Computed values

crystal & space group & experiment & theory & remark & result \\
\hline
Sc5Ga3 & P6_3/mcm & - & vdW-DF-cx & - & magnetic moment per atom 0.00 μB/atom \\
WOF4 & P-1 & WOF4 (C2/m): volume = 14.86 Å³/atom (diffraction) & LDA & - & average volume per atom 13.0 Å^3/atom \\
Li2SO4·H2O & P2_1 & volume = 10.33 Å³/atom (diffraction) & HSE06+D3 & - & average volume per atom 9.9 Å^3/atom \\
B1 CaO & - & band gap = 7.0 eV & vdW-DF-cx & - & calculated bandgap energy 3.63 eV \\
spinel CdCr2O4 & Fd-3m & - & r2SCAN+D3 & the highest of several; with HSE06's ε∞ & zone-centre longitudinal optic mode frequency 694 1/cm \\
1T-ZrS2 & - & electronic permittivity = 9.23 (in the basal plane, infrared reflectivity) & RPBE & it relaxed far from the starting structure & ion-clamped dielectric constant 6.35 \\
B2 ZrRu & Pm-3m & - & r2SCAN+D4 & - & magnetic moment per atom 0.00 μB/atom \\
MgFe2O4 & Imma & MgFe2O4 (spinel, Fd-3m): saturation moment per atom = 0.157 μB & rVV10 & - & magnetic moment per atom 0.02 μB/atom \\
Ba2SmInSe5 & Cmc2_1 & a = 4.287, b = 18.805, c = 13.25 Å (153 K, diffraction, on the paper's own axes) & PBEsol & - & a 4.272 Å; cell parameter along the b axis 18.729 Å; c-axis lattice parameter 13.154 Å \\
defect chalcopyrite ZnGa2S4 & I-4 & - & HSE06+D3 & - & heat of formation -0.89 eV per atom \\
Sc5Ge3 & P6_3/mcm & a = 7.94, c = 5.88 Å (hexagonal) & optB86b-vdW & - & a 7.906 Å; c-axis lattice parameter 5.848 Å \\
benitoite (BaTiSi3O9) & - & - & r²SCAN & - & heat of formation -3.20 eV per atom \\